Q: What does DFT (PBEsol) give for CdZnGe (P-6m2) (at 8 GPa)?
A: The density of electronic states g(E) within roughly 0.2 eV on either side of the Fermi level is 0.357 states/eV per atom.

Task: estimate the MACE-MPA-0 (machine-learned potential) result for Sr₂ZrSnO₆ (Amm2).
Answer: polycrystalline shear modulus in the Voigt-Reuss-Hill approximation 53.04 GPa, E_Hill 140.6 GPa, Poisson's ratio (Hill) 0.326, isotropic aggregate VP 6.066 km s⁻¹, polycrystalline transverse sound velocity 3.086 km s⁻¹ and Debye temperature from elastic wave velocities 423.7 K

Task: estimate the DFT (PBE) result for ScGaBN3 (P-3m1).
Answer: conduction-band effective mass 0.99 m_0

Q: What does DFT-LDA give for NbSn2S5Se (P3m1)?
A: The calculated band gap is 0.00 eV.

Q: What does r2SCAN meta-GGA give for MnSe₂O₆ (P2₁/c)?
A: The maximum site-projected spin moment is 2.900 μB.

Task: estimate the PET-OMat-S (machine-learned potential) result for ZnS (P63/mmc).
Answer: ΔE (vs. P3m1 phase) 343.2 meV/atom

Task: estimate the DFT-LDA result for Ni₁₁Ge₂Se₄ (P4mm) (ε_biax = -1.2% in the (001) plane).
Answer: density of electronic states g(E) within roughly 0.4 eV on either side of the Fermi level 0.689 states/eV per atom

Task: estimate the PBE+D3(BJ) result for CaH2O2 (P-3m1) (+4.5% biaxial strain in the (0001) plane).
Answer: static dielectric constant 9.6

Q: What does PET-OMat-S (machine-learned potential) give for LiCuPO₄ (R3̄) (remark: not the ground state; without LO-TO splitting)?
A: The maximum zone-center phonon frequency (no LO-TO splitting) is 1147 cm-1.

Q: What does GFN1-xTB (tight binding) give for ordered W₀.₅Mo₀.₅S₂ (P6̄m2) (+3.6% strain along the [0001] axis, no transverse cell relaxation) (remark: doubtful: it relaxed to a cell whose proportions differ from the given one's by over 8%)?
A: The strain energy is 4.757 meV/atom and the uniaxial stress σ (positive in tension) is 2.176 GPa.

As measured, unstrained NiAl (Pm-3m) has a volume of 11.96 Å³/atom (diffraction).
Q: What does DFT (PBEsol) give for nickel monoaluminide (C2/m) (ε_biax = +2% in the (010) plane)?
A: The volume per atom is 12.5 Å3/atom.

Measurements on AlYO3 (perovskite, Pnma) find a formation enthalpy of -1813.4 kJ/mol (298 K).
Q: What does DFT (PBEsol) give for AlYO₃ (P3m1)?
A: The heat of formation is -3.11 eV/atom.

Q: What does DFT (PBEsol) give for ordered Hf₀.₈Ti₀.₂N (C2/m)?
A: The cell length a is 10.43 Å, the b is 3.143 Å, the c is 7.697 Å, the mass per unit volume is 12.57 g/cm^3, the average nearest-neighbor distance ⟨dNN⟩ is 2.198 Å and the lattice parameter β (conventional cell) is 119.5 deg.

Task: estimate the DFT (PBE) result for Tl₅Sb₄Bi (I4̄m2).
Answer: volume per atom 40.0 Å3/atom

Task: estimate the DFT (PBEsol) result for Fe₆CoPdNi₂ (P4mm) (+3% strain along the [100] axis, no transverse cell relaxation).
Answer: net spin moment 1.94 Bohr magnetons per atom

Task: estimate the revTPSS result for Ti3Fe3Sn2 (P-6m2) (remark: doubtful: it includes the strain energy of another functional's geometry).
Answer: heat of formation -0.16 eV/atom

Task: estimate the DFT (PBE) result for a two-dimensional structure of lithium tetrachlorogallate.
Answer: E_vac − E_CBM 4.50 eV

Q: What does PET-OMAD-S (machine-learned potential) give for ordered ZnSe₀.₅Te₀.₅ (R3̄m)?
A: The heat of formation is -0.28 eV/atom.

Task: estimate the DFT (PBEsol) result for HgZn3S3Se (P3m1).
Answer: volume per atom 21.5 Å3/atom

Q: What does DFT (PBE) give for Mg₄GeSiO₈ (P3m1)?
A: The conduction-band effective mass is 0.42 m_0.

Q: What does DFT (PBEsol) give for α-quartz-type beryllium fluoride (+1.5% (0001) biaxial strain, out-of-plane dimension fixed)?
A: The calculated band gap is 8.29 eV.

Task: estimate the PBE0@PBE result for K₂MgHfO₄ (C2/m) (uniaxial strain ε = -1% along [001]).
Answer: calculated band gap 6.32 eV

Experimentally, S (orthorhombic, Fddd) has a bulk modulus of 7.7 GPa.
Q: What does PET-OMat-S (machine-learned potential) give for sulphur (P3₂21) (remark: doubtful: the cell is unstable against strain in DFT)?
A: The bulk modulus is 6 GPa.

Q: What does DFT (PBE) give for BaSrZr₂O₆ (Pmm2) (remark: doubtful)?
A: The directional harmonic mean hole mass ⟨1/mh*⟩⁻¹ is 1.563 m_0.

Q: What does PET-OMat-S (machine-learned potential) give for Ti₂PbSi (Pmn2₁)?
A: The volume per atom is 18.9 Å3/atom.

Experiment gives unstrained SrTiO3 (Pm-3m) a volume of 11.85 Å³/atom (diffraction).
Q: What does DFT (PBEsol) give for cubic perovskite STO (ε_biax = +1.5% in the (111) plane)?
A: The volume per atom is 12.1 Å3/atom.

Q: What does DFT-LDA give for In₂GaAlO₆ (P6̄m2) (uniaxial strain ε = +1.5% along [112̄0])?
A: The cell length a is 3.257 Å, the c is 11.81 Å, the mass per unit volume is 6.398 g/cm^3, the average nearest-neighbor distance ⟨dNN⟩ is 1.941 Å, the shortest bond length from O to its first coordination sphere is 1.853 Å and the maximum first-shell O–neighbour separation r_max is 2.168 Å.

Task: estimate the r2SCAN meta-GGA result for VNbO4 (P-421m) (spins alternating (100) planes).
Answer: maximum site-projected spin moment 1.658 μB

Q: What does r2SCAN meta-GGA give for MgZnCo₂F₁₀ (C2)?
A: The average distance from the Co site to its 6 nearest neighbors is 1.909 Å.

Task: estimate the rev-vdW-DF2 result for ReAg2Cl6 (R-3) (-2.4% biaxial strain in the (0001) plane, other dimensions held).
Answer: net spin moment 0.33 Bohr magnetons per atom

Experiment gives BaH2 (Pnma) a volume of 18.54 Å³/atom (diffraction).
Task: estimate the PW91 result for cotunnite-type barium hydride.
Answer: volume per atom 18.6 Å3/atom

Task: estimate the DFT (PBEsol) result for CoNi₄Si₁₀ (R3̄m) (pressure: 9 GPa).
Answer: calculated band gap 0.00 eV